When unstrained SiC (R3m) is measured, the volume is 10.36 Å³/atom (diffraction). Tersoff (force field) predicts that SiC (space group Cm) (uniaxially strained by +1.6% along [010]) (remark: doubtful: it relaxed to a cell whose proportions differ from the given one's by over 8%) has a V/N of 11.4 Å^3/atom.
optB88-vdW gives NaLiAl₂Se₄ (space group C222₁) a V/N of 25.9 Å^3/atom.
GFN1-xTB (tight binding) predicts that NbW3S3Se5 (space group Cm) (-1% uniaxial strain along [001]) has a V/N of 17.7 Å^3/atom.
rigid-ion Morse (force field) gives TiSiO₄ (space group P2) a V/N of 15.5 Å^3/atom.
PET-OMAD-S (machine-learned potential) predicts that NaLaHfSnO₆ (space group I4̄) (uniaxially strained by +0.8% along [110]) has a V/N of 13.1 Å^3/atom.
As measured, TlF (Pma2) has a volume of 20.52 Å³/atom (diffraction). AM05 predicts that TlF (space group Fm-3m) has a V/N of 21.8 Å^3/atom.
GGA-PBEsol predicts that W₃MoO₁₂ (space group P4mm) (at a pressure of 12 GPa) has a V/N of 13.1 Å^3/atom.
PET-MAD-S 1.6 (machine-learned potential) gives SnSiGe₂ (space group R3m) (-2% isotropic strain within the (0001) plane) a V/N of 24.3 Å^3/atom.
r²SCAN gives Cd7ZnSe8 (space group P3m1) a V/N of 28.1 Å^3/atom.
In the lab, unstrained InAs (F-43m) shows a volume of 27.79 Å³/atom (diffraction). GGA-PBE gives zincblende InAs (uniaxially strained by +1% along [111]) a V/N of 30.0 Å^3/atom.
r²SCAN gives Zn₂GaIn₃O₈ (space group R3̄m) (+2.4% isotropic strain within the (0001) plane) a V/N of 12.5 Å^3/atom.
GGA-PBEsol predicts that Co2AuCu3Sn6 (space group P312) has a V/N of 18.3 Å^3/atom.
GGA-PBE predicts that MoWO4 (space group Pc) has a V/N of 10.3 Å^3/atom.
As measured, ScAlO3 (Pnma) has a volume of 9.30 Å³/atom (283 K, diffraction). GGA-PBEsol gives ScAlO₃ (space group Imma) a V/N of 9.5 Å^3/atom.
GFN1-xTB (tight binding) gives Ga₄Al₂SbPAs₄ (space group C2) (+2% isotropic strain within the (001) plane) a V/N of 24.2 Å^3/atom.
LDA predicts that HfTiOs₂As₂ (space group Amm2) (+0.5% isotropic strain within the (100) plane) has a V/N of 15.3 Å^3/atom.